r²SCAN predicts that the (100) surface of Sr2LaTaAs4 [C2/m] (21.4 Å film) (remark: doubtful: it includes the strain energy of another functional's geometry) has a surface energy σ of 1.24 J/m².
r²SCAN gives the (1 1 0) surface plane of CsCl-type AlRu (4.2 Å film) (remark: doubtful: it includes the strain energy of another functional's geometry) a surface energy σ of 2.59 J/m².
MACE-MPA-0 (machine-learned potential) gives PtPdNi2Si4 [Pm] an E_f of -0.56 eV atom⁻¹.
rSCAN predicts that a neutral Si vacancy (site 3 of 7) in GeSi7 [P3m1] (32-atom cell, Ge-rich) (remark: doubtful: it includes the strain energy of another functional's geometry) has a defect formation enthalpy ΔHf of 2.89 eV.
PBEsol gives the (1 0 0) surface plane of TaWN2 [Imm2] (8.8 Å film) (remark: doubtful: it includes the strain energy of another functional's geometry) a surface energy σ of 2.57 J/m².
LDA predicts that the V_{Se}^× defect (site 1 of 2) in Pb5Se4Te [C2/m] (30-atom cell, from the pure elements) has a defect formation enthalpy ΔHf of 2.24 eV.
optB88-vdW predicts that the V_{Te}^× defect (site 2 of 4) in W3MoSe4Te4 [Pm] (24-atom cell, from the pure elements) (remark: doubtful: it includes the strain energy of another functional's geometry) has a defect formation enthalpy ΔHf of 2.58 eV.
LDA gives MoGe2 [Pnma] a density of states within about 0.4 eV of the Fermi energy of 0.141 states/eV per atom.
PBE gives the (0 1 0) surface plane of Ga2AlN3 [Imm2] (4.7 Å film) (remark: doubtful: it includes the strain energy of another functional's geometry) a surface energy σ of 1.86 J/m².
MACE-MPA-0+D3(BJ) (machine-learned potential) predicts that a neutral Se-on-Ga antisite (site 1 of 2) in γ-GaSe [R3m] (under +2% of biaxial strain in the (0001) plane, 28-atom cell, Se-rich) has a defect formation enthalpy ΔHf of 0.97 eV.
r²SCAN gives AgCoNiAl3 [P3m1] (remark: doubtful: it includes the strain energy of another functional's geometry) an E_f of -0.31 eV atom⁻¹.
LDA predicts that GeBi2Te4 [R-3m] has an atomic volume of 31.1 Å3/atom. When it is measured, the volume is 29.61 Å³/atom (diffraction).
LDA gives ZrTe2 [P-3m1] an atomic volume of 28.5 Å3/atom.
PET-OMat-S (machine-learned potential) gives the (010) surface of Nb2AsP [Cm] (6.8 Å film) a surface energy σ of 2.30 J/m².
PBE gives the (0 1 0) surface plane of TaNb [Cmme] (4.7 Å film) an electron work function of 4.50 eV.
PBEsol gives rock-salt SrSe [Fm-3m] an atomic volume of 29.8 Å3/atom. When it is measured, the volume is 30.23 Å³/atom (diffraction).
PBE predicts that HfSiN2O [Cm] has a mean nearest-neighbour (NN) distance of hafnium for a coordination number of 4 of 2.055 angstrom.
PET-OMat-S (machine-learned potential) gives In5As2Sb3 [R3m] a B0 of 40 GPa.
LDA gives the (11-20) surface of SrZn2N2 [P-3m1] (7.1 Å film) (remark: doubtful: it includes the strain energy of another functional's geometry) a surface energy σ of 1.29 J/m².
HSE06 predicts that the (100) surface of In2Ga3Sb5 [Imm2] (6.7 Å film) has a VBM depth below vacuum of 5.02 eV.
PET-OMAD-S (machine-learned potential) gives Sn3GeS6Se2 [C2/m] a B0 of 41 GPa.
PBEsol predicts that the C_{i}^× defect in Fe2CoNiB2 [Fmm2] (36-atom cell) has a density of states within about 0.4 eV of the Fermi energy of 0.955 states/eV per atom, a near-EF spin polarization of -28.61 %, a total spin moment per cell of 24.38 Bohr magnetons and a maximum local spin moment of 1.750 Bohr magnetons.
r²SCAN predicts that NaLiCO3 [C2/m] (remark: doubtful: the cell and its end members may not have kept one structure) has a formation energy referenced to the C2/m phases of Na2CO3 and Li2CO3 of 56.29 meV/atom.
r2SCAN+rVV10 predicts that the (100) surface of WGe2 [I4/mmm] (6.7 Å film) (remark: doubtful: it includes the strain energy of another functional's geometry) has a surface energy σ of 2.40 J/m².
PBEsol gives the (11-20) surface of Pb3SSe2 [P-3m1] (6.5 Å film) a calculated bandgap energy of 0.00 eV.
r²SCAN gives the N_{O} defect (site 1 of 9) in La5YO9 [Cm] (1 in 18) a calculated maximum bandgap in the neighbourhood of the Fermi energy of 2.471 eV and a calculated gap between the highest occupied and lowest unoccupied levels of 1.257 eV.
PBEsol gives the Ge_{Bi} defect in NdBi2O4Br [P4/mmm] (1 in 8) a density of states within about 0.4 eV of the Fermi energy of 0.611 states/eV per atom, a near-EF spin polarization of 99.12 %, a total spin moment per cell of 10.99 Bohr magnetons and a maximum local spin moment of 2.654 Bohr magnetons.
PBE+D4 predicts that a (110) film of InP (about 8 Å thick, with Sb for the outermost P) has a calculated bandgap energy of 0.51 eV.
LDA gives the (1 0 0) surface plane of α-KHF2 [I4/mcm] (5.5 Å film) a surface energy σ of 0.34 J/m².
HSE06@PBE predicts that an ultrathin sheet of α-SnSe (3 layers) has a calculated smallest valence-to-conduction band gap at the same k-point of 1.362 eV. When bulk SnSe (orthorhombic, Pnma) is measured, the smallest direct gap is 1.2 eV (300 K).
r2SCANh gives the Ga_{Pb} defect (site 3 of 5) in Pb5Zr3Ti2O15 [Cm] (1 in 5) (remark: doubtful) a calculated maximum bandgap in the neighbourhood of the Fermi energy of 1.666 eV.
PBE+D3 gives the (11-20) surface of GaAl3N4 [P3m1] (7.9 Å film) a calculated bandgap energy of 2.38 eV. Experiment gives Al0.75Ga0.25N (alloy, wurtzite, P63mc) a band gap of 5.25 eV (film, 300 K, deep-UV photoluminescence).